Calculated properties

CsMgFeF6 in Imma
functional: r²SCAN
largest spin moment on one atom: 4.280 μB

Sc3Co6Ga5 in Pmmn
functional: PBE
volume: 14 Å³/atom

V3Mn3Ga2N2 in P-4m2, -1.5% biaxial strain in the (110) plane
functional: PBE
net magnetic moment: 0.4 μB/atom

In2AlN3 in I-4m2
functional: GW (G₀W₀@PBE)
calculated smallest direct gap: 0.939 eV

ordered Zr0.25Ti0.75O2 in Cm, +1.5% shear strain between [001] and [010]
functional: PET-OMAD-S+D3(BJ) (machine-learned potential)
energy relative to the unstrained cell: 0.383 meV/atom
shear stress: 0.721 GPa

NbWGe2Si2 in Cm
functional: PBE+SOC
calculated band gap: 0.0 eV

BaSi6N8 in Imm2
functional: PBE
volume: 12 Å³/atom

B3As3N8 in Pm
functional: LDA
remark: doubtful
hole mass (harmonic mean over directions): 1.390 m_e

ordered Si0.5Ge0.25Sn0.25 in P3m1
functional: PBEsol
remark: doubtful: it includes the strain energy of another functional's geometry
formation energy: 0.1 eV/atom

Rb4MnO3 in P-1
functional: PBE+U
lattice constant a: 7.100 Å
lattice constant b: 7.157 Å
lattice constant c: 9.799 Å

Sc2RuFeO6 in R3
functional: r²SCAN
remark: doubtful: the cells may be in different spin or electronic states, so their differences needn't come from the stated change
density of states within about 0.2 eV of the Fermi level: 0.411 states/eV per atom
spin polarisation near the Fermi level: 96.71 %

ordered HgTe0.75Se0.25 in P-43m, +1.6% uniaxial strain along [110], other dimensions held
functional: LDA
mean distance to the nearest neighbour: 2.728 Å
shortest distance from Se to its first shell of neighbours: 2.685 Å
longest distance from Se to its first shell of neighbours: 2.687 Å

cinnabar-type HgO
functional: PBE+rVV10L
calculated band gap: 1.2 eV
experiment: HgO (Pnma): band gap 1.9 eV (powder)

Cu3Co2Ni in P4/mmm
functional: SevenNet-l3i5 (machine-learned potential)
bulk modulus: 178 GPa

KLaZr2O6 in P4/mmm, at 10 GPa
functional: PBE
mean electron effective mass: 0.55 m_e

In2Si2O7 in C2/m
functional: PET-MAD-S 1.6 (machine-learned potential)
volume: 12 Å³/atom
experiment: volume 11.89 Å³/atom (300 K, diffraction)